{"formula": "w-BN", "sg": "P63mc", "case": "-1% uniaxial strain along [0001]", "xc": "non-SCC DFTB (tight binding)", "strain energy [meV per atom]": 1.470, "axial stress under uniaxial loading (tensile positive) [GPa]": -7.548}
{"formula": "molybdenum disulfide (MoS2)", "case": "two-dimensional (2D) nanosheet, strained +1.5% along both in-plane axes", "xc": "HSE", "electron affinity (EA) [eV]": 4.34}
{"formula": "WC2", "sg": "P63/mmc", "xc": "GGA-PBE", "density of states within about 0.4 eV of the Fermi energy [states/eV per atom]": 0.184}
{"formula": "TiTaGe2Si2", "sg": "F222", "xc": "LDA", "longest Ta bond length in the first coordination shell [Å]": 2.813}
{"formula": "yttrium niobate (YNbO4)", "sg": "P-4m2", "case": "under an applied pressure of 8 GPa", "xc": "GGA-PBE", "computed bandgap [eV]": 1.71, "experiment": "YNbO4 (monoclinic fergusonite, C2/c) at ambient pressure: band gap = 4.55 eV (powder, UV-vis diffuse reflectance)"}
{"formula": "Ni3ZnN", "sg": "Pm-3m", "xc": "rSCAN", "remark": "doubtful: it includes the strain energy of another functional's geometry", "formation energy [eV per atom]": -0.19}
{"formula": "Heusler Co2MnSb", "xc": "GGA-PBEsol", "K0 [GPa]": 179}
{"formula": "ZnCdTe2", "sg": "R3m", "case": "+2.25% biaxial strain parallel to (0001), zero out-of-plane strain", "xc": "MACE-MPA-0 (machine-learned potential)", "strain energy [meV per atom]": 8.876, "average in-plane normal stress (+ tensile, − compressive) [GPa]": 1.805}
{"formula": "TiPBr", "sg": "P-6m2", "case": "+1.5% biaxial strain in the (0001) plane", "xc": "r²SCAN+rVV10", "mean atomic volume [A^3/atom]": 23.7}
{"formula": "SrAl2TiO6", "sg": "P4/mmm", "case": "fixed SrAl2ZrO6 cell", "xc": "GGA-PBEsol", "electron effective mass m* [mₑ]": 0.90}
{"formula": "OsSnTe", "sg": "Pmn21", "xc": "mBJ", "computed bandgap [eV]": 0.71}
{"formula": "ZrSiS", "sg": "P4/nmm", "case": "-0.8% uniaxial strain along [100]", "xc": "PET-MAD-S 1.6 (machine-learned potential)", "mean atomic volume [A^3/atom]": 17.0, "experiment": "unstrained ZrSiS (P4/nmm): volume = 16.86 Å³/atom (diffraction)"}
{"formula": "RuFeCSe", "case": "sheet", "xc": "GGA-PBE", "density of states within about 0.2 eV of the Fermi energy [states/eV per atom]": 0.844, "electron spin polarization in an energy window around EF [%]": -29.59, "maximum spin magnetic moment on a single atom [μB]": 1.134}
{"formula": "TaTiRu2Co2", "sg": "Imm2", "case": "-3% (010) biaxial strain", "xc": "r²SCAN", "mean atomic volume [A^3/atom]": 13.3}
{"formula": "germanium carbide (GeC)", "sg": "Pm", "case": "uniaxial strain ∥ [100]: -1%", "xc": "r²SCAN", "longest C bond length in the first coordination shell [Å]": 1.991, "mean ε_trans [%]": 0.131}
{"formula": "NaLa2FeO6", "sg": "R-3", "case": "+2% (11-20) biaxial strain", "xc": "GGA-PBEsol", "mean atomic volume [A^3/atom]": 12.4}
{"formula": "SnSeTe", "case": "two-dimensional (2D) nanosheet", "xc": "GGA-PBE", "density of states within about 0.2 eV of the Fermi energy [states/eV per atom]": 0.378}
{"formula": "sodium nitrite (NaNO2)", "sg": "Imm2", "case": "sheared by +1.5% between the [001] and [100] axes", "xc": "HSE06@PBE", "computed bandgap [eV]": 4.40, "experiment": "unstrained NaNO2 (Imm2): optical gap = 3.14 eV (293 K)"}
{"formula": "FePdNi2", "sg": "R3m", "case": "uniaxial strain ∥ [0001]: -3%", "xc": "AM05", "density of states within about 0.2 eV of the Fermi energy [states/eV per atom]": 1.279, "average band velocity magnitude at EF [10⁵ m/s]": 2.468, "electron spin polarization in an energy window around EF [%]": -72.04, "maximum spin magnetic moment on a single atom [μB]": 2.773}
{"formula": "zinc-blende cadmium telluride", "sg": "F-43m", "case": "uniaxial strain ∥ [001]: -0.8%", "xc": "MACE-MPA-0 (machine-learned potential)", "strain energy [meV per atom]": 0.131, "axial stress under uniaxial loading (tensile positive) [GPa]": -0.141}
{"formula": "CaMgFe4O8", "sg": "R3m", "xc": "rigid-ion Morse (force field)", "G_VRH [GPa]": 59.91, "E_VRH [GPa]": 161.2, "elastic constant C11 [GPa]": 269.0, "elastic constant C12 [GPa]": 125.6, "elastic constant C13 [GPa]": 123.3, "elastic constant C33 [GPa]": 283.1}
{"formula": "HfPtGe", "sg": "F-43m", "case": "fixed TiPtGe cell", "xc": "GW (G0W0 from PBE)", "computed bandgap [eV]": 1.75}
{"formula": "LaYScAlO6", "sg": "R3", "case": "+0.8% biaxial strain in the (10-10) plane", "xc": "PET-MAD-S 1.6 (machine-learned potential)", "mean atomic volume [A^3/atom]": 11.9}
{"formula": "GaAlPSb", "sg": "R3m", "xc": "GGA-PBE", "computed bandgap [eV]": 0.33}
{"formula": "CoAl4", "sg": "I4/m", "case": "uniaxial strain ∥ [001]: +0.8%", "xc": "GGA-PBEsol", "unit cell dimension a [Å]": 6.055, "c-axis lattice parameter [Å]": 3.801, "calculated density [g/cc]": 3.977, "average nearest-neighbor distance [Å]": 2.645, "shortest center-to-vertex distance in the Al coordination polyhedron [Å]": 2.635, "longest Al bond length in the first coordination shell [Å]": 2.792}
{"formula": "Mo2Se3Te", "sg": "P3m1", "case": "-3% (0001) biaxial strain", "xc": "PBE+D3(BJ)", "mean atomic volume [A^3/atom]": 19.8}
{"formula": "BaCeO2F2", "sg": "R3m", "case": "-0.5% biaxial strain in the (10-10) plane", "xc": "GGA-PBE", "strain energy [meV per atom]": 0.341, "average in-plane normal stress (+ tensile, − compressive) [GPa]": -0.466}
{"formula": "NiMnP", "sg": "P-62m", "xc": "GGA-PBEsol", "net spin moment [μB/atom]": 0.74}
{"formula": "CdNiSeTe", "sg": "R3m", "xc": "GGA-PBEsol", "mean atomic volume [A^3/atom]": 24.3}
{"formula": "RuCoCu4Al6", "sg": "P2/m", "case": "at 1.5 GPa", "xc": "MACE-MPA-0 (machine-learned potential)", "mean atomic volume [A^3/atom]": 13.6}
{"formula": "Li2Cd5", "sg": "P4/mbm", "xc": "AM05", "remark": "doubtful", "density of states within about 0.4 eV of the Fermi energy [states/eV per atom]": 0.293}
{"formula": "LuNiFeO4", "sg": "R3m", "case": "-1% (0001) biaxial strain", "xc": "GGA-PBE", "density of states within about 0.2 eV of the Fermi energy [states/eV per atom]": 0.601, "electron spin polarization in an energy window around EF [%]": -80.82, "maximum spin magnetic moment on a single atom [μB]": 2.692, "strain energy [meV per atom]": 1.670, "average in-plane normal stress (+ tensile, − compressive) [GPa]": -2.234}